PBEsol run on FeCoNi (space group P3m1) finished: formation energy = 0.0 eV per atom
r2SCAN run on MoNbS₄ (space group Cm) (remark: doubtful: it includes the strain energy of another functional's geometry) finished: formation energy = -1.1 eV per atom
AM05 run on HgN₂Ti(112̄0) surface (space group P3m1), thickness t = 5.1 Å finished: electron affinity = 2.7 eV
PBE run on AlIn₅Se₆, sheet finished: formation energy = -0.6 eV per atom
r²SCAN+D3(BJ) run on CGe₂O₂ (space group I4̄m2), neutral vacancy on the Ge sublattice, periodic cell with 25 atoms finished: net spin moment of the cell = 2 μB, largest spin moment on one atom = 0.691 μB
SevenNet-0 (machine-learned potential) run on 2H-BaCoO₃ (space group P6₃/mmc) finished: volume = 14 Å³ per atom [experiment: BaCoO3 (P-6m2): volume = 13.11 Å³/atom (diffraction)]
PBEsol run on LiScTe2 (space group R3m) finished: theoretical smallest direct gap = 1.788 eV
PBE+D3(BJ) run on Ni3TeP3Cl3 (space group R3), sheet, 1 layer finished: cleavage energy = 0.5 J/m²
PBE run on Re₃S₆Se₂W (space group P3m1) (remark: doubtful: it includes the strain energy of another functional's geometry) finished: energy of mixing from W2S3Se and Re2S3Se in the P3m1 structure = 7.626 meV/atom
PBEsol run on AlSc₃ (space group P6₃/mmc) finished: volume = 21 Å³ per atom
PBEsol run on CGe₄Sn(112̄0) surface (space group P3m1), thickness t = 3.9 Å finished: work function = 4.5 eV
PBE run on HfZrO4 (space group Pc), (010) surface, 5.3 Å film finished: electron affinity = 3.3 eV
r2SCAN run on GePd₂Pt₂Si₃ (space group Pm), substitutional Au impurity at the Pt site (next to 3 Ge, 4 Pd and 3 Si), doped with 12.5% gold finished: lattice constant a = 5.661 Å, lattice constant b = 3.580 Å, lattice constant c = 12.16 Å, mean distance from the doped site to its 10 nearest neighbours = 2.740 Å, change in volume per atom = 0.799 %
LDA run on Mn6SnBi (space group P-6m2) finished: density of states within about 0.4 eV of the Fermi level = 1.101 states/eV per atom, spin polarisation near the Fermi level = 6.63 %, largest spin moment on one atom = 2.104 μB
PBEsol run on O₄SiSn(010) surface (space group Cmmm), thickness t = 12.9 Å finished: surface energy = 1.2 J/m²
r²SCAN+D3(BJ) run on Cl₄Ti (space group C2/c) finished: mean distance from Cl to its nearest neighbour = 2.270 Å